Compound	Symmetry	Case	Theory	Remark	Result	experimental value
Ta₃B₂Si	P3̄m1	+0.8% uniaxial strain along [0001]	LDA	-	a-axis lattice constant 3.231 Å; unit-cell edge length c 8.809 Å; ρ_calc 12.35 g/cm^3; average nearest-neighbour interatomic distance 2.302 Å; shortest center-to-vertex distance in the Ta coordination polyhedron 2.219 Å; first-shell Ta bond distance (max.) 2.289 Å	-
chromatite (calcium chromate)	-	+1.5% biaxial strain in the (001) plane	revPBE	-	V/N 15.1 A^3/atom	unstrained CaCrO4 (I41/amd): volume 13.89 Å³/atom (diffraction)
TiSiC₂	P6₃mc	-1.5% uniaxial strain along [0001]	PBE	-	total (electronic + ionic) dielectric constant 19.1	-
GaAl₂N₃	P6₃mc	+5.4% shear strain between [1-100] and [0001]	revPBE+D3(BJ)	-	directional harmonic mean hole mass ⟨1/mh*⟩⁻¹ 0.688 m0	-
dyscrasite (Ag₃Sb)	Pmm2	-	PET-MAD-S 1.6 (machine-learned potential)	without LO-TO splitting	highest Γ-point phonon frequency 140 cm^-1	-
CeNi4Si	Cmmm	+1.5% biaxial strain in the (001) plane	SevenNet-l3i5 (machine-learned potential)	-	E_strain 4.054 meV atom⁻¹; mean biaxial stress (tension positive) 3.053 GPa	-
NaW7	P-4m2	-	PBE	-	computed band gap 0.00 eV	-
ordered Hf₀.₇₅Ti₀.₂₅O₂	C222	-	LAK	doubtful	directional harmonic mean hole mass ⟨1/mh*⟩⁻¹ 3.095 m0	-
ordered HgS₀.₅Te₀.₅	P3m1	-0.5% biaxial strain in the (0001) plane	PET-OMat-S (machine-learned potential)	without LO-TO splitting	highest Γ-point phonon frequency 226 cm^-1	-
ordered Cd₀.₅Zn₀.₅F₂	-	isolated sheet, +3.6% uniaxial strain along a shortest lattice vector	PBEsol	-	EA 4.79 eV	-
L10 NiZn	-	+1% uniaxial strain along [110]	PBE	-	V/N 12.1 A^3/atom	unstrained NiZn (P4/mmm): volume 12.19 Å³/atom (diffraction)
Ca₃VO₄	Pm3̄m	-	revPBE	-	net magnetization 0.00 Bohr magnetons per atom	-
KNaH2	P4/mmm	-	BLYP+D3(BJ)	-	lowest ω_opt(Γ) (< 0 if imaginary) 84.38 cm^-1	-
SnPbO₂	P4mm	-1.5% biaxial strain in the (001) plane	r2SCAN+rVV10	-	E_strain 4.523 meV atom⁻¹; mean biaxial stress (tension positive) -2.544 GPa	-
Na2NiTiO4	P2/m	+0.75% biaxial strain in the (100) plane	HSE06	-	computed band gap 2.94 eV	-
Zr2Ti3N5	C2/m	-	MACE-MPA-0 (machine-learned potential)	without LO-TO splitting	highest Γ-point phonon frequency 547 cm^-1	-
rock-salt indium(III) nitride	-	-	PBE	-	isotropic shear modulus μ (Hill approximation) 92.79 GPa; Hill-averaged Young's modulus 233.1 GPa; C11 248.0 GPa; C12 114.8 GPa; C44 115.8 GPa; νH 0.256	-
GeSc₄Te₇	P3̄m1	+1.6% biaxial strain in the (0001) plane	rev-vdW-DF2	-	V/N 29.8 A^3/atom	-
PbTiS3	Pm-3m	at 3 GPa	PBEsol	-	V/N 20.1 A^3/atom	-
InB₃N₄	P4̄3m	-	PBEsol	-	a-axis lattice constant 3.994 Å; ρ_calc 5.297 g/cm^3; average nearest-neighbour interatomic distance 1.703 Å	-
WO₃ (tungstic oxide)	Cmcm	+1.2% uniaxial strain along [001]	PBE0@PBE	-	computed band gap 3.46 eV	unstrained WO3 (monoclinic, P21/c): band gap 2.61 eV (powder, UV-vis diffuse reflectance)
Pb₂NiWO₆ (lead nickel tungstate)	I4/m	-	mBJ	-	CBM effective mass 2.38 m0	-
Cd₂GaIn₃O₈	R3̄m	-	MACE-MPA-0 (machine-learned potential)	without LO-TO splitting	highest Γ-point phonon frequency 590 cm^-1	-
14H-silicon carbide	P3m1	+0.5% biaxial strain in the (10-10) plane	Vashishta (force field)	-	E_strain 0.739 meV atom⁻¹; mean biaxial stress (tension positive) 2.278 GPa	-